{"formula": "Ga2S2Te", "sg": "I41md, #109", "xc": "optB86b-vdW", "CBM effective mass [m_e]": 0.42}
{"formula": "Ag3Zn3Pb2", "sg": "Pmm2, #25", "case": "on the lattice of Ag3Zn3Sn2", "xc": "r²SCAN", "computed E_gap [eV]": 0.00}
{"formula": "TaMoS3Se", "sg": "P3m1, #156", "case": "+1.6% biaxial strain in the (0001) plane", "xc": "rev-vdW-DF2", "density of states within about 0.2 eV of the Fermi energy [states/eV per atom]": 0.428, "energy relative to the unstrained structure [meV per atom]": 7.106, "mean in-plane normal stress in the tension-positive convention [GPa]": 3.762}
{"formula": "As2STe2", "case": "freestanding sheet", "xc": "GGA-PBE", "average nearest-neighbor distance ⟨dNN⟩ [Å]": 2.749, "thickness between the outermost atoms [Å]": 6.716, "unit cell dimension a [Å]": 3.936, "avg. 1NN shell distance (As site) [Å]": 2.789}
{"formula": "Y2GeO5", "sg": "C2/c, #15", "case": "+1.2% biaxial strain in the (100) plane", "xc": "GGA-PBEsol", "largest Y–ligand distance in the first coordination shell [Å]": 2.703, "lattice strain Δd/d0 of the (100) planes [%]": -0.773}
{"formula": "Co2Si", "sg": "Fm-3m, #225", "case": "spins alternating (001) planes", "xc": "GGA-PBE", "remark": "doubtful", "density of states within about 0.4 eV of the Fermi energy [states/eV per atom]": 1.288}
{"formula": "PbGeSi4N8", "sg": "R3m, #160", "xc": "GGA-PBE", "V/N [Å3/atom]": 9.9}
{"formula": "TiVO4", "case": "freestanding sheet", "xc": "GGA-PBE", "remark": "doubtful", "magnetic moment [μB/atom]": 0.17}
{"formula": "Co3Cu3Sn2", "sg": "Pmm2, #25", "case": "-0.75% uniaxial strain along [010]", "xc": "GGA-PBEsol", "magnetic moment [μB/atom]": 0.23}
{"formula": "HfGeO4", "sg": "R-3m, #166", "xc": "r²SCAN", "remark": "doubtful", "hole eff. mass (directional harmonic avg.) [m_e]": 2.346}
{"formula": "Ta2Ru3Ni3", "sg": "Pmmm, #47", "xc": "PBE+rVV10L", "computed E_gap [eV]": 0.00}
{"formula": "KAgTe", "sg": "P4/nmm, #129", "case": "+0.5% uniaxial strain along [100]", "xc": "GGA-PBEsol", "wavenumber of the lowest-lying optical phonon at the Brillouin zone centre (negative if imaginary) [cm⁻¹]": 13.50}
{"formula": "BeSnCTe", "sg": "I212121, #24", "case": "at 3 GPa", "xc": "GGA-PBEsol", "remark": "doubtful", "density of states within about 0.2 eV of the Fermi energy [states/eV per atom]": 0.182}
{"formula": "S", "sg": "P3121, #152", "xc": "GGA-PBEsol", "remark": "without LO-TO splitting", "top zone-centre optical mode [cm⁻¹]": 473, "measured": "S (orthorhombic S8, Fddd): highest zone-centre phonon 470 cm⁻¹ (powder, Raman)"}
{"formula": "ordered Cd0.75Zn0.25Se", "sg": "P21, #4", "case": "+1.5% uniaxial strain along [001]", "xc": "GGA-PBE", "CBM effective mass [m_e]": 0.08}
{"formula": "MgCu4O5", "sg": "I-4, #82", "xc": "GGA-PBEsol", "E_form [eV atom⁻¹]": -0.89}